Simulation summary

rhombohedral Sb₂MnFeO₆ (space group R3, #146)
functional: PBE+U
net moment: 0.1 μB/atom

CoPd₅Br₂, atomically thin sheet, on the lattice of CoPd5I2
functional: HSE06
net moment: 0.6 μB/atom

rhombohedral Ba₂LaRuO₆ (space group R3̄, #148), at 5 GPa
functional: PBE0@PBE
net moment: 0.3 μB/atom

tetragonal Sr₂CoSn₂O₇ (space group P4̄2₁m, #113)
functional: PBE+U
net moment: 0.0 μB/atom

Ruddlesden–Popper Sr₂FeO₃F, -0.5% biaxial strain in the (001) plane
functional: HSE06
net moment: 0.7 μB/atom

hexagonal FeSi (iron monosilicide) (space group P6/mmm, #191)
functional: PBE
net moment: 0.6 μB/atom
experimental value: FeSi (phase not stated): saturation moment per atom = 0.1 μB (5 K, disordered alloy, per Fe atom, magnetisation measurements)

NiAs-type chromium arsenide (space group P6₃/mmc, #194)
functional: r²SCAN
net moment: 1.4 μB/atom
experimental value: CrAs (zincblende, F-43m): saturation moment per atom = 1.5 μB (film, 300 K, epitaxial on GaAs(001), field in plane, SQUID magnetometry)

orthorhombic Fe₃NiB₂ (space group Fmm2, #42), +1.2% shear strain between [100] and [010]
functional: PBEsol
net moment: 1.0 μB/atom

orthorhombic SrCaCr₂O₅ (space group Pmmm, #47)
functional: PBEsol
remark: not the ground state
net moment: 0.5 μB/atom

Fe2Pt2Ni (space group I4mm)
functional: revTPSS
net moment: 1.4 μB/atom

MnO (space group I-4m2)
functional: SCAN
net moment: 0.0 μB/atom

trigonal LiPbVF₆ (space group P3̄1c, #163)
functional: r²SCAN
net moment: 0.2 μB/atom

rhombohedral GdYPt₂Bi₂ (space group R3m, #160)
functional: PBEsol
net moment: 1.2 μB/atom

InMnO3 (space group P63/mmc), -2.4% biaxial strain in the (0001) plane
functional: LDA
remark: not the ground state
net moment: 0.7 μB/atom

orthorhombic Mn₂Ir₅CuSi₂ (space group Pbam, #55)
functional: PBE
net moment: 0.0 μB/atom

B2 cobalt monosilicide
functional: r²SCAN
net moment: 0.5 μB/atom

beta-manganese monoboride, at 1.5 GPa
functional: LDA
net moment: 0.9 μB/atom
experimental value: MnB (Pnma) at ambient pressure: saturation moment per atom = 0.96 μB (extrapolated to 0 K)

orthorhombic Fe₃Ni₂ (space group Immm, #71)
functional: PW91
net moment: 1.8 μB/atom
experimental value: Fe0.6Ni0.4 (alloy, Fm-3m): saturation moment per atom = 1.78 μB (magnetisation)

monoclinic VNbO₄ (space group P2₁/c, #14)
functional: PBE
net moment: 0.3 μB/atom

monoclinic MnZnS₂ (space group Cm, #8)
functional: LAK
net moment: 0.0 μB/atom

monoclinic Fe₃CoPt₃ (space group Cm, #8)
functional: r²SCAN
net moment: 1.7 μB/atom

orthorhombic Eu₂CrMnBi₄ (space group Imm2, #44)
functional: PBE
net moment: 0.0 μB/atom

orthorhombic K₂MnS₂ (space group Ibam, #72)
functional: LDA
net moment: 1.0 μB/atom

orthorhombic MnFeCoNi₅ (space group Pmmm, #47)
functional: r²SCAN
net moment: 1.4 μB/atom

tetragonal SnNiPF (space group P4/mmm, #123), at 8 GPa
functional: HSE06
remark: doubtful: the cells may be in different spin or electronic states, so their differences needn't come from the stated change
net moment: 0.3 μB/atom

triclinic RbMnO₂ (space group P1, #1)
functional: r²SCAN
net moment: 0.0 μB/atom

rhombohedral NiPt (space group R3̄m, #166)
functional: vdW-DF-C09
net moment: 0.5 μB/atom
experimental value: NiPt (disordered, Fm-3m): saturation moment per atom = 0.25 μB (disordered, vibrating sample magnetometer)

tetragonal Na₂MnCoAs₂ (space group P4̄m2, #115), +1.6% biaxial strain in the (110) plane
functional: WC
remark: doubtful
net moment: 0.3 μB/atom

hexagonal LiVNBr (space group P6̄m2, #187)
functional: PBE+D3(BJ)
net moment: 0.1 μB/atom

orthorhombic FeVO₄ (iron vanadate) (space group Cmmm, #65)
functional: PBE
net moment: 0.3 μB/atom

RuNi2Ga (space group Fm-3m)
functional: LAK
net moment: 0.7 μB/atom

tetragonal Y₂Ti₂O₃S₃ (space group P4̄m2, #115), at 5 GPa
functional: LDA
net moment: 0.0 μB/atom